{"compound": "GaMo₃RhV₃", "space_group": "R3, no. 146", "system": "1/1 superlattice", "method": "DFT-PBEsol", "electronic density of states near the Fermi level (within about 0.4 eV) [states/eV per atom]": 1.105}
{"compound": "CaAsH", "space_group": "R3m", "method": "DFT-PBEsol", "G_H [GPa]": 25.21, "E_VRH [GPa]": 63.19, "single-crystal elastic constant C11 [GPa]": 75.52, "single-crystal elastic constant C12 [GPa]": 30.00, "single-crystal elastic constant C13 [GPa]": 25.03, "single-crystal elastic constant C33 [GPa]": 73.47}
{"compound": "SiTiZr", "space_group": "Pma2, no. 28", "system": "2/2 superlattice", "method": "DFT-r2SCAN", "bulk modulus B [GPa]": 125}
{"compound": "HfRuSc", "space_group": "Pmmm, no. 47", "system": "1/1 superlattice", "method": "DFT-PBEsol", "volume [A^3/atom]": 18.1}
{"compound": "3R-Se₂Ta", "space_group": "R3m, no. 160", "method": "DFT (LDA)", "volume [A^3/atom]": 20.6, "measured": "Se2Ta (P63/mmc): volume = 21.75 Å³/atom (diffraction)"}
{"compound": "NbNi", "space_group": "P4/mmm, no. 123", "method": "SCAN", "remark": "doubtful: it includes the strain energy of another functional's geometry", "formation enthalpy [eV per atom]": -0.16, "measured": "Nb6.5Ni6.5 (alloy, R-3m): formation enthalpy = -293.8 kJ/mol (calorimetry)"}
{"compound": "Al₂Ir", "space_group": "Fm3̄m, no. 225", "method": "DFT-HSE06", "volume [A^3/atom]": 16.7}
{"compound": "Nb₂NiPt", "space_group": "P2/m, no. 10", "system": "4/4 superlattice", "method": "DFT-r2SCAN", "electronic density of states near the Fermi level (within about 0.4 eV) [states/eV per atom]": 0.866}
{"compound": "ordered In₀.₅Ga₀.₅P", "space_group": "P3m1, no. 156", "system": "2/2 superlattice", "method": "DFT-PBEsol", "G_H [GPa]": 39.02, "E_VRH [GPa]": 99.39, "Hill-averaged Poisson ratio": 0.274, "Vickers hardness (empirical model) [GPa]": 5.892, "longitudinal acoustic velocity (polycrystalline average) [km/s]": 5.269, "transverse sound velocity v_t of the polycrystalline aggregate [km/s]": 2.942}
{"compound": "CsSbSr", "space_group": "P4/nmm, no. 129", "method": "DFT-PBEsol", "bulk modulus B [GPa]": 16}
{"compound": "Ge₄NiPt", "space_group": "P2/m, no. 10", "system": "1/1 superlattice", "method": "DFT-r2SCAN", "volume [A^3/atom]": 16.5}
{"compound": "I₆Rb₂Zr", "space_group": "Fm3̄m, no. 225", "method": "DFT (LDA)", "remark": "doubtful", "reciprocal of the direction-averaged inverse hole effective mass [m0]": 0.667}